{"compound": "ordered Ta₀.₅Nb₀.₅HfGe₂", "space_group": "No. 47", "method": "PBEsol", "average DOS within approximately ±0.2 eV of the Fermi level [states/eV per atom]": 0.469}
{"compound": "GaAg", "space_group": "No. 221", "method": "LDA", "ΔEf [eV/atom]": 0.04}
{"compound": "Cd₅Pb₃Te₈", "space_group": "No. 8", "method": "TASK", "orientationally averaged effective hole mass (harmonic average) [mₑ]": 0.816}
{"compound": "ZrVN₂", "space_group": "No. 59", "method": "PET-OMat-S (machine-learned potential)", "ΔEf [eV/atom]": -1.35}
{"compound": "ordered PbZr₀.₅Hf₀.₅O₃", "space_group": "No. 99", "system": "same cell size and shape as Pb₂ZrTiO₆", "method": "PBE", "average distance from each atom to its closest neighbor [Å]": 2.114, "avg. 1NN shell distance (Hf site) [Å]": 1.954}
{"compound": "ZrPdSn", "space_group": "F-43m", "system": "+1.5% biaxial strain in the (111) plane", "method": "PBE", "strain energy per atom [meV/atom]": 6.528, "avg. in-plane stress (+ = tension) [GPa]": 3.139}
{"compound": "Ba₂TiTaO₆", "space_group": "No. 123", "system": "ε_biax = -2.25% in the (001) plane", "method": "r2SCAN", "average DOS within approximately ±0.2 eV of the Fermi level [states/eV per atom]": 0.232}
{"compound": "Y₂ReO₅", "space_group": "No. 85", "method": "PBEsol", "lattice parameter a [Å]": 8.435, "c [Å]": 5.593, "ρ [g/cc]": 7.412, "average distance from each atom to its closest neighbor [Å]": 2.031}
{"compound": "Tl₂ZnHfS₄", "space_group": "No. 12", "method": "PBE", "calculated lowest direct bandgap [eV]": 1.380}
{"compound": "Li₄NCl", "space_group": "No. 166", "system": "ε_biax = -2% in the (0001) plane", "method": "PET-OMAD-S (machine-learned potential)", "strain energy per atom [meV/atom]": 3.598, "avg. in-plane stress (+ = tension) [GPa]": -2.418}
{"compound": "ZrCoCuAs", "space_group": "No. 141", "method": "PBE", "ΔEf [eV/atom]": -0.48}
{"compound": "ordered W₀.₂₅Mo₀.₇₅S₀.₇₅Se₁.₂₅", "space_group": "No. 156", "system": "ε_biax = +2.4% in the (0001) plane", "method": "GFN1-xTB (tight binding)", "conduction-band effective mass [mₑ]": 0.95}
{"compound": "ordered Cd₀.₂₅Zn₀.₇₅S₀.₂₅Se₀.₇₅", "space_group": "No. 160", "system": "-2% uniaxial deformation along [11̄00]", "method": "r2SCAN", "c [Å]": 9.968, "ρ [g/cc]": 5.178, "average distance from each atom to its closest neighbor [Å]": 2.416, "shortest Zn–neighbor distance in the first coordination shell [Å]": 2.361, "longest Zn–neighbour distance in the first coordination sphere [Å]": 2.468, "mean ε_trans [%]": 0.658}
{"compound": "ordered In₀.₄Ga₀.₄Al₀.₂N", "space_group": "No. 44", "system": "ε_biax = +1% in the (001) plane", "method": "PBEsol", "orientationally averaged effective hole mass (harmonic average) [mₑ]": 0.267, "strain energy per atom [meV/atom]": 1.510, "avg. in-plane stress (+ = tension) [GPa]": 1.971}
{"compound": "In₂Hf₂O₇", "space_group": "No. 12", "method": "PBE", "calculated lowest direct bandgap [eV]": 2.732}
{"compound": "W₂PtNi", "space_group": "No. 47", "system": "ε_biax = +0.5% in the (001) plane", "method": "PBE", "lattice parameter a [Å]": 2.715, "cell parameter along the b axis [Å]": 4.015, "c [Å]": 5.393, "ρ [g/cc]": 17.56, "average distance from each atom to its closest neighbor [Å]": 2.626, "shortest Ni–neighbor distance in the first coordination shell [Å]": 2.696}
{"compound": "Ta3WC2N2", "space_group": "Cm", "system": "+1.2% biaxial strain in the (100) plane", "method": "PBE", "average DOS within approximately ±0.2 eV of the Fermi level [states/eV per atom]": 0.404, "strain energy per atom [meV/atom]": 7.311, "avg. in-plane stress (+ = tension) [GPa]": 8.787}
{"compound": "Ag₂CuAl", "space_group": "No. 123", "system": "pressure: 16 GPa", "method": "MACE-MPA-0 (machine-learned potential)", "min. optical phonon freq. at Γ (imag. as negative) [cm^-1]": 118.9}
{"compound": "ReTe2", "space_group": "P-3m1", "method": "LDA (VWN)", "remark": "doubtful: it includes the strain energy of another functional's geometry", "energy relative to the 2H phase [meV/atom]": 121.0}
{"compound": "FePt₂Ni", "space_group": "No. 123", "system": "-2% uniaxial deformation along [001]", "method": "EAM (force field)", "V/N [A^3/atom]": 12.7}
{"compound": "B2 CeMg", "method": "PBE", "bulk modulus B0 [GPa]": 33}
{"compound": "trigonal selenium", "space_group": "No. 154", "system": "-2.25% uniaxial deformation along [112̄0]", "method": "r2SCAN+D3(BJ)", "conduction-band effective mass [mₑ]": 0.21}
{"compound": "Ti₂Ag", "space_group": "No. 139", "system": "-1.5% uniaxial deformation along [110]", "method": "PET-OMat-S (machine-learned potential)", "V/N [A^3/atom]": 17.3}
{"compound": "Ni₂MnGe", "space_group": "No. 225", "system": "same cell size and shape as Ni₂MnSn", "method": "PBEsol", "net magnetization [μB per atom]": 1.06}
{"compound": "BaAgV2F11", "space_group": "I4/m", "method": "PBE+U", "V/N [A^3/atom]": 12.8}
{"compound": "CdZrBi₂", "space_group": "No. 166", "method": "PBEsol", "V/N [A^3/atom]": 27.2}
{"compound": "yttria", "space_group": "No. 11", "system": "ε_biax = +0.75% in the (010) plane", "method": "r2SCAN", "orientationally averaged effective hole mass (harmonic average) [mₑ]": 1.260, "strain energy per atom [meV/atom]": 1.465, "avg. in-plane stress (+ = tension) [GPa]": 2.550}
{"compound": "BiSb₃SeTe₅", "space_group": "No. 8", "system": "ε_biax = +1.6% in the (010) plane", "method": "SevenNet-0+D3(BJ) (machine-learned potential)", "V/N [A^3/atom]": 31.6}
{"compound": "Ag5CuSn2", "space_group": "Pm", "system": "+3% biaxial strain in the (001) plane", "method": "PBE", "V/N [A^3/atom]": 19.1}
{"compound": "ordered HfVSi₁.₅Ge₀.₅", "space_group": "No. 6", "system": "ε_biax = +1.6% in the (001) plane", "method": "PBE", "V/N [A^3/atom]": 16.0}
{"compound": "SrZrO3", "space_group": "P4mm", "system": "at 3 GPa", "method": "PBE", "V/N [A^3/atom]": 14.3, "experimental value": "SrZrO3 (Pnma) at ambient pressure: volume 13.79 Å³/atom (diffraction)"}
{"compound": "ordered Si₀.₅Ge₀.₂₅Sn₀.₂₅", "space_group": "No. 8", "system": "shear strain of +1.8% between the [010] and [100] directions", "method": "vdW-DF2", "average DOS within approximately ±0.4 eV of the Fermi level [states/eV per atom]": 0.105}